{"compound": "BrCsI5RbSi", "space_group": "Imm2", "system": "+0.8% biaxial strain in the (001) plane", "method": "GLLB-SC", "me* [m_e]": 0.37}
{"compound": "As2SSbTe2", "space_group": "P-3m1", "method": "DFT (PBE)", "D(E) averaged from about 0.2 eV below to about 0.2 eV above EF [states/eV per atom]": 0.496}
{"compound": "Hf2O8TiV", "space_group": "Pmmm", "method": "DFT-LDA", "mean atomic volume [Å^3/atom]": 11}
{"compound": "BaTiO2S", "space_group": "Pm", "method": "GW (G₀W₀@PBEsol)", "calculated min. direct gap [eV]": 3.452}
{"compound": "AlGa2InP4", "space_group": "P3m1", "system": "P3m1 order with 10% unlike pairs", "method": "GFN1-xTB (tight binding)", "relative energy taking the P3m1 atomic ordering with 40% unlike-species pairs as zero [meV/atom]": -0.427}
{"compound": "SbAs", "space_group": "Pm-3m", "method": "PET-OMAD-S (machine-learned potential)", "formation energy from the elements [eV/atom]": 0.3}
{"compound": "CGe", "space_group": "P6_3/mmc", "system": "at 1.5 GPa", "method": "r²SCAN+D3(BJ)", "mean atomic volume [Å^3/atom]": 15}
{"compound": "GeSeSnTe", "space_group": "P4/mmm", "method": "DFT (PBEsol)", "remark": "doubtful: it includes the strain energy of another functional's geometry", "formation energy from the elements [eV/atom]": -0.2}
{"compound": "ordered Mg0.8Cd0.2O", "space_group": "R-3m", "method": "DFT (PBE)", "mean atomic volume [Å^3/atom]": 10}
{"compound": "ordered Ga0.5Sc0.5N", "space_group": "P-4m2", "method": "PBE0", "calculated band gap [eV]": 3.9}
{"compound": "O6Si2Ti", "space_group": "C222", "system": "on the lattice of GeSi2O6", "method": "SCAN", "calculated band gap [eV]": 5.1}
{"compound": "O2Zr", "space_group": "P4_2/nmc", "method": "mBJ", "remark": "doubtful", "hole conductivity effective mass (directional harmonic mean) [m_e]": 1.587}
{"compound": "Cd4MgSSe4", "space_group": "Imm2", "method": "DFT (PBEsol)", "mean atomic volume [Å^3/atom]": 27}
{"compound": "cubic In2S4Zn", "space_group": "Fd-3m", "method": "r2SCAN meta-GGA", "mean atomic volume [Å^3/atom]": 22, "experiment": "volume 21.21 Å³/atom (diffraction)"}
{"compound": "Bi2LiNaO6", "space_group": "R3", "method": "DFT (PBEsol)", "formation energy from the elements [eV/atom]": -1.2}
{"compound": "CdHgS4Zn2", "space_group": "P3m1", "system": "-3% biaxial strain in the (0001) plane, other dimensions held", "method": "DFT (PBE)", "remark": "without LO-TO splitting", "highest Γ-point phonon frequency [cm⁻¹]": 345}
{"compound": "Cu2S", "space_group": "Cmcm", "method": "DFT (PBE)", "mean atomic volume [Å^3/atom]": 17, "experiment": "Cu2S (P43212): volume 15.02 Å³/atom (diffraction)"}
{"compound": "AlGaInN3", "space_group": "P3m1", "system": "+2.25% biaxial strain in the (0001) plane", "method": "PET-OMat-S (machine-learned potential)", "energy relative to the unstrained structure [meV/atom]": 12.30, "half-trace of the in-plane stress tensor (compression negative) [GPa]": 6.583}
{"compound": "BrCa2Cl5Cs2", "space_group": "Cmmm", "method": "rev-vdW-DF2", "remark": "without LO-TO splitting", "highest Γ-point phonon frequency [cm⁻¹]": 267}
{"compound": "ordered InTe0.5Se0.5", "space_group": "P-6m2", "system": "+1.5% biaxial strain in the (0001) plane", "method": "DFT-LDA", "mean atomic volume [Å^3/atom]": 32}
{"compound": "Ag2In2S3Se", "space_group": "C2", "method": "DFT (PBEsol)", "formation energy from the elements [eV/atom]": -0.4}
{"compound": "ordered Sc0.75Al0.25N", "space_group": "P2_1/m", "method": "r2SCAN meta-GGA", "minimum first-shell coordination distance d_min of Al [angstrom]": 2.099, "maximum distance from Al to its first-shell neighbors [angstrom]": 2.192}
{"compound": "wurtzite BeTe", "method": "RPBE", "mean atomic volume [Å^3/atom]": 23}
{"compound": "Ca3Ga", "space_group": "Fm-3m", "system": "at 4 GPa", "method": "BLYP", "mean atomic volume [Å^3/atom]": 27}